monoclinic Ga2Al2PSb2As (C2, #5)
functional: DFT (PBEsol)
volume: 24.9 Å³ per atom

Zr8TaW (P-1)
functional: DFT (r2SCAN)
volume: 21.9 Å³ per atom

inverse perovskite Ti3InC
functional: PET-OMAD-S (machine-learned potential)
volume: 14.8 Å³ per atom

cubic SnS2 (Pa-3, #205)
functional: DFT (PBEsol)
volume: 25.4 Å³ per atom

Rb2GaAlO4 (I-4)
functional: DFT (PBEsol)
volume: 15.8 Å³ per atom

orthorhombic InAl3PAs3 (Pmm2, #25), P = 2 GPa
functional: PET-OMat-S (machine-learned potential)
volume: 23.5 Å³ per atom

tetragonal TiIrGa5 (P4/mmm, #123)
functional: hybrid DFT (HSE06)
volume: 16.2 Å³ per atom

monoclinic Sr6CuN (C2/m, #12)
functional: DFT (r2SCAN)
volume: 39.4 Å³ per atom

tetragonal ZrIn2Ga (I4/mmm, #139)
functional: DFT (PBEsol)
volume: 20.1 Å³ per atom

trigonal Zr2HfS2Se4 (P3m1, #156)
functional: DFT-LDA
volume: 22.7 Å³ per atom

coloradoite (HgTe), uniaxial [110] strain of -1%
functional: PET-MAD-S 1.6 (machine-learned potential)
volume: 35.5 Å³ per atom
lab value: unstrained HgTe (F-43m): volume 33.70 Å³/atom (diffraction)

monoclinic Ba2Ag3In (Cm, #8)
functional: DFT (PBEsol)
volume: 27.6 Å³ per atom

rhombohedral VSe2 (R-3m, #166)
functional: r²SCAN+D3(BJ)
volume: 20.7 Å³ per atom

orthorhombic Li5NBr2 (Immm, #71)
functional: DFT (r2SCAN)
volume: 17.2 Å³ per atom

orthorhombic TaRh2B4 (Immm, #71), uniaxial [001] strain of -0.75%
functional: r²SCAN+D3(BJ)+SOC
volume: 9.3 Å³ per atom

cubic MgO (F-43m, #216)
functional: rigid-ion Morse (force field)
volume: 12.1 Å³ per atom
lab value: MgO (Fm-3m): volume 9.34 Å³/atom (296 K, diffraction)